Calculated properties

A two-dimensional crystal of SnSb2S2Te2 [No. 160] (1 ML) was studied in optB88-vdW (remark: doubtful), where its ionization energy equals 3.89 eV.
ordered In0.5Al0.5P [No. 31] was studied in PBE+D3(BJ), where its volume per atom equals 22.7 A^3/atom.
an ordered InP0.8As0.2(100) slab [No. 119] (6.4 Å thin film) was studied in DFT-LDA (remark: doubtful: it includes the strain energy of another functional's geometry), where its surface energy equals 0.78 J/m2.
Within HSE06@PBE, the (11-20) surface of MgZnO2 [R-3m] (6.0 Å film) is found to have an ionization energy of 6.24 eV.
In experiments on undoped Cd0.5Zn0.5Se (alloy, F-43m), the band gap is 2.1 eV (experimental value quoted from Adachi's 2009 compilation). Within WC, the As_Se defect (next to 3 Cd and 1 Zn) in ordered Cd0.5Zn0.5Se [No. 156] (1 out of 18) (remark: doubtful: the moment doesn't fit the electron count, so bands are partly filled on this k-mesh) is found to have a theoretical largest gap near EF of 0.467 eV and a theoretical occupied-unoccupied gap of 0.000 eV.
The (100) surface of YPd2Sb2 [P4/nmm] (8.9 Å film) was studied in DFT (PBE), where its average distance from each atom to its closest neighbor equals 2.743 Å, its film thickness t from the outermost nuclear positions equals 7.676 Å and its shortest interatomic distance equals 2.706 Å.
BaCuZnAs2 [No. 119] was studied in DFT (PBE), where its lattice parameter a equals 4.167 Å and its lattice constant c equals 12.77 Å.
A two-dimensional crystal of InAsS4 [No. 10] (1 ML) was studied in PBE+D3(BJ), where its density of states within about 0.2 eV of the Fermi energy equals 0.346 states/eV per atom.
Within HSEsol, a PbSnSSe(11-20) slab [No. 160] (6.3 Å thin film) is found to have a theoretical E_gap of 0.59 eV.
A two-dimensional crystal of ordered Bi2Se1.5Te1.5 [No. 10] (2-layer) was studied in DFT-LDA, where its cleaving energy equals 0.33 J/m2.
The V_Cl⁰ defect in B2 CsCl (32-atom supercell) was studied in DFT (PBEsol), where its mean outward relaxation of the nearest neighbours around the defect equals 0.021 Å and its largest host-atom relaxation distance equals 0.021 Å.
As measured, undoped TiO2 (rutile, P42/mnm) has a band gap of 2.9 eV (indirect). In substituting for Ti in rutile TiO2 [P42/mnm] (25% In) was studied in MS2, where its theoretical largest gap near EF equals 2.154 eV and its theoretical occupied-unoccupied gap equals 0.000 eV.
A (110) surface slab of Ga2Cu (~10 Å thick, outermost Ga replaced by Pt) was studied in SCAN, where its work function equals 5.05 eV.
Zn3Al2Si3N8 [No. 6] was studied in DFT (PBEsol), where its mean Zn–neighbor distance (4 nearest neighbors) equals 2.002 Å.
Within HSE06@PBE, the V_Zr⁰ defect in ordered Hf0.5Zr0.5O2 [No. 115] (24-atom supercell) is found to have a theoretical largest gap near EF of 3.218 eV, a theoretical occupied-unoccupied gap of 1.541 eV, a net μ_spin per cell of 4 μ_B and a largest atomic spin magnetic moment of 0.407 μ_B.
Within r2SCAN+rVV10, La3In [Fm-3m] (remark: doubtful: it includes the strain energy of another functional's geometry) is found to have an enthalpy of formation of -0.22 eV/atom.
The F_O defect (site 2 of 4) in ordered Ba0.5Sr0.5TiO3 [No. 99] (1 out of 24) was studied in DFT (PBE) (remark: doubtful), where its net μ_spin per cell equals 0.001 μ_B and its largest atomic spin magnetic moment equals 0.000 μ_B.
an ordered Sn0.5Si0.5O2(100) slab [No. 113] (9.1 Å thin film) was studied in DFT (PBE), where its average distance from each atom to its closest neighbor equals 1.764 Å, its film thickness t from the outermost nuclear positions equals 8.814 Å and its shortest interatomic distance equals 1.640 Å.
The F_i⁰ defect in Ge3N4 [No. 220] (28-atom supercell) was studied in mBJ, where its net μ_spin per cell equals 1 μ_B and its largest atomic spin magnetic moment equals 0.142 μ_B.
Within DFT (PBEsol), Hf5Zr [No. 187] is found to have a density ρ of 12.71 g cm⁻³, an average distance from each atom to its closest neighbor of 2.907 Å, a lattice parameter a of 4.919 Å, a lattice constant c of 6.135 Å, a mean Zr–neighbor distance (11 nearest neighbors) of 3.096 Å and a mean Hf–neighbor distance (11 nearest neighbors) of 3.134 Å.
PdNiSi2 [No. 31] was studied in SevenNet-l3i5 (machine-learned potential), where its compression modulus equals 158 GPa.
Bi substituting for Sn in zinc-blende SnC [F-43m] (1 in 16) was studied in r2SCAN meta-GGA, where its net μ_spin per cell equals 0.926 μ_B and its largest atomic spin magnetic moment equals 0.116 μ_B.
Within revPBE+D3, a two-dimensional crystal of In3AlGa2Se3Te3 is found to have a theoretical E_gap of 0.60 eV.
Ga substituting for Si (site 1 of 2) in HfZrSi2O8 [I-4] (1 in 4) was studied in PET-OMat-S+D3(BJ) (machine-learned potential), where its substitutional energy equals 4.66 eV.
Within DFT (PBE), the V_Al⁰ defect (site 3 of 3) in ordered Ga0.5Al1.5O3 [No. 146] (relative to the pure elements, supercell of 70 atoms) is found to have an E_f of 11.73 eV.
Within DFT (PBEsol), a Pt2Mo-type VNi2(001) slab [No. 71] (7.5 Å thin film) is found to have an average distance from each atom to its closest neighbor of 2.458 Å, a film thickness t from the outermost nuclear positions of 6.153 Å and a shortest interatomic distance of 2.447 Å.
Within SevenNet-0 (machine-learned potential), the Si_Ga defect in ordered In0.5Ga0.25Al0.25As [No. 160] (1 out of 4) is found to have a substitutional energy of 0.75 eV.
Within DFT (PBE), a neutral In interstitial in ScInAlAs3 [P3m1] (24-atom cell) is found to have a density of states within about 0.4 eV of the Fermi energy of 0.307 states/eV per atom.
Within PBE+D3, a neutral H interstitial in RbMgHBr2 [Pmmm] (30-atom cell) is found to have a theoretical largest gap near EF of 3.354 eV and a theoretical occupied-unoccupied gap of 0.000 eV.
Within r2SCAN meta-GGA, K2Hg7 [No. 164] is found to have a theoretical E_gap of 0.00 eV.
Within DFT (PBEsol), the Li_i⁰ defect in Ti3N2O3 [No. 63] (48-atom supercell) is found to have a largest host-atom relaxation distance of 0.155 Å.
Within optB88-vdW, a rock-salt MnO(001) slab [No. 225] (6.5 Å thin film) (remark: not the ground state) is found to have a density of states within about 0.2 eV of the Fermi energy of 0.359 states/eV per atom, a spin polarization near the Fermi level of 13.67 % and a largest atomic spin magnetic moment of 4.557 μ_B.